First-principles data

crystal  functional  volume [Å³ per atom]  experiment
cubic trivanadium silicide  PBEsol  12.7  volume = 13.24 Å³/atom (diffraction)